Simulation summary

Within PBEsol, ordered Ge0.4Si0.6 in C2/m, #12 ((001) in-plane biaxial strain of +1.2%) is found to have an atomic volume of 21.5 A^3/atom.

Within EAM (force field), FePdNi2 in R3m, #160 is found to have an atomic volume of 12.2 A^3/atom.

In the lab, unstrained CdTe (F-43m) shows a volume of 34.01 Å³/atom (diffraction). Within bond-order (force field), wurtzite CdTe in P63mc, #186 (uniaxial [1-100] strain of -1%) is found to have an atomic volume of 34.0 A^3/atom.

Within PBE+D3(BJ), ordered WSe1.25Te0.75 in P3m1, #156 is found to have an atomic volume of 21.4 A^3/atom.

Within PBE+D3(BJ), TiSnS2Se2 in P3m1, #156 is found to have an atomic volume of 22.0 A^3/atom.

When Cu2O (Pn-3m) is measured, the volume is 12.96 Å³/atom (diffraction). Within LDA, Cu2O in Pn-3m, #224 is found to have an atomic volume of 12.4 A^3/atom.

Within PBEsol, VOF in P21/c, #14 is found to have an atomic volume of 10.0 A^3/atom.

MgPbBi2 in P4/mmm, #123 ((001) in-plane biaxial strain of +1.2%) was studied in LDA, where its atomic volume equals 28.1 A^3/atom.

When unstrained CuO (C2/c) is measured, the volume is 10.13 Å³/atom (diffraction). CuO in P42/mmc, #131 ((001) in-plane biaxial strain of -4.5%) was studied in PBE, where its atomic volume equals 10.6 A^3/atom.

Within PBEsol, ordered HgSe0.5Te0.5 in R3m, #160 is found to have an atomic volume of 31.8 A^3/atom.

MgCdSSe in Pmm2, #25 was studied in PBEsol, where its atomic volume equals 25.3 A^3/atom.

Y3Si6N11 in P4bm, #100 ((001) in-plane biaxial strain of -0.5%) was studied in MACE-MPA-0 (machine-learned potential), where its atomic volume equals 12.0 A^3/atom.

TlCuO in P4322 was studied in r²SCAN, where its atomic volume equals 20.6 A^3/atom.

Experimentally, WO3 (P4/nmm) has a volume of 13.83 Å³/atom (diffraction). alpha-WO3 in P4/nmm, #129 was studied in PBEsol, where its atomic volume equals 13.9 A^3/atom.

As measured, SiO2 (P41212) at ambient pressure has a volume of 14.35 Å³/atom (diffraction). α-cristobalite SiO2 in P41212, #92 (12 GPa) was studied in SevenNet-l3i5 (machine-learned potential), where its atomic volume equals 10.8 A^3/atom.

Within PBE+U, Sr2Co2Zn5F18 in P-1, #2 is found to have an atomic volume of 13.1 A^3/atom.

Within LDA, PbCd5S3Se3 in Cm is found to have an atomic volume of 27.0 A^3/atom.

Ti2NbC2N in I4mm, #107 (uniaxial [100] strain of -3%) was studied in PBEsol, where its atomic volume equals 10.0 A^3/atom.

In experiments on RbNbO3 (Amm2), the volume is 13.63 Å³/atom (300 K, diffraction). perovskite-type RbNbO3 in Amm2, #38 was studied in PBEsol, where its atomic volume equals 13.4 A^3/atom.

Within LDA, In3GaSe3S in P3m1, #156 ((0001) in-plane biaxial strain of +1.5%) is found to have an atomic volume of 26.7 A^3/atom.

Within PET-OMat-S (machine-learned potential), KSbO2S in P4mm, #99 is found to have an atomic volume of 19.5 A^3/atom.

Within optB88-vdW, In4NPAs2 in P-42m, #111 (2 GPa) is found to have an atomic volume of 24.6 A^3/atom.

In the lab, Na4SnO4 (P-1) shows a volume of 15.05 Å³/atom (293 K, diffraction). Within MACE-MPA-0 (machine-learned potential), Na4SnO4 in P-1, #2 is found to have an atomic volume of 15.6 A^3/atom.

Within LDA, AgCu2Al in R-3m (at 4.5 GPa) is found to have an atomic volume of 12.8 A^3/atom.

Within PBEsol, Sn2AlTaO6 in P4/mmm, #123 is found to have an atomic volume of 12.0 A^3/atom.

Within GFN1-xTB (tight binding), SnSi3 in R3m is found to have an atomic volume of 24.1 A^3/atom.

Within PBE, CdZnSe2 in R3m is found to have an atomic volume of 26.7 A^3/atom.

ZrCoBi in F-43m, #216 was studied in PBEsol, where its atomic volume equals 19.3 A^3/atom.

AgGaZr2O6 in P4/mmm, #123 was studied in PBEsol, where its atomic volume equals 13.3 A^3/atom.

Within PBEsol, ordered Mg0.25Zn0.75O in I-42m, #121 ((001) in-plane biaxial strain of +1.2%) is found to have an atomic volume of 11.9 A^3/atom.

Within MS2, TaWCo6 in P-6m2, #187 (spin-restricted) is found to have an atomic volume of 11.3 A^3/atom.

Pb4SnS4Te in R3m, #160 was studied in LDA, where its atomic volume equals 25.6 A^3/atom.